Calculated properties

According to LDA, RbScS2 in R-3m has an average volume per atom of 22.7 Å3/atom. In experiments on it, the volume is 23.98 Å³/atom (293 K, diffraction).
According to PET-OMat-S (machine-learned potential), ordered TiPdGe0.5Si0.5 in R3m has an average volume per atom of 17.3 Å3/atom.
At the PET-OMAD-S (machine-learned potential) level, CuAg in Fd-3m shows a polycrystalline longitudinal elastic wave velocity vl of 4.311 km s⁻¹, an isotropic aggregate VS of 2.011 km s⁻¹ and a θD^el of 278.4 K.
At the HSE06 level, Ni3InAl2 in P4/mmm shows an average volume per atom of 12.9 Å3/atom.
At the r2SCAN level, orthorhombic AgCNS in Pnnm (-2% biaxial strain in the (001) plane) shows a theoretical band gap Eg of 2.67 eV. In experiments on AgCNS (C2/c), the band gap is 3.4 eV (powder, nanostructure, diffuse reflectance).
At the RPA@r²SCAN level, ZrAlC2 in P4/mmm shows a formation energy of -0.09 eV atom⁻¹.
At the MS1 level, SrIr3Ga2 in P6/mmm shows a formation energy of -0.45 eV atom⁻¹.
At the PBEsol level, MnAu5 in P-62m (6 GPa) shows an electronic DOS in a window of about ±0.2 eV centered on the Fermi energy of 0.432 states/eV per atom, a spin polarization near the Fermi level of -30.87 % and a highest spin magnetic moment among all atomic sites of 4.013 μB.
According to MACE-MPA-0 (machine-learned potential), La3YO8 in Cm has an average volume per atom of 15.1 Å3/atom.
At the r²SCAN+rVV10 level, Y4RuCo in I422 shows an average volume per atom of 23.6 Å3/atom.
At the PBEsol level, Ba3LaC4 in I4/mmm shows a lowest q = 0 optical phonon frequency ν_opt (minus sign if imaginary) of -103.5 cm-1.
According to r²SCAN+D3(BJ), NiO2 in P63mc (under biaxial strain of -0.75% in the (0001) plane) has an energy difference ΔE with respect to the unstrained lattice of 1.626 meV atom⁻¹ and a half-trace of the in-plane stress tensor (compression negative) of -3.576 GPa.
At the RPA@r²SCAN level, NbSi2 in Cmcm shows a formation energy of -0.35 eV atom⁻¹. As measured, NbSi2 (P6222) has a formation enthalpy of -32.1 kcal/mol, or -0.464 eV/atom (298 K).
At the rVV10 level, KZnCl3 in Cmc21 (remark: without LO-TO splitting) shows a highest Γ-point phonon frequency of 317 cm-1.
At the r2SCAN level, CaPbO3 in C2/m shows an average volume per atom of 15.3 Å3/atom.
According to r2SCAN, VReP2 in P-3m1 has a density ρ of 9.189 g/cm^3, a nearest-neighbor distance averaged over all atoms of 2.385 Å, an a-axis lattice constant of 3.167 Å, a unit-cell parameter c of 6.223 Å and an avg. NN distance at the Re site (6 neighbors) of 2.433 Å.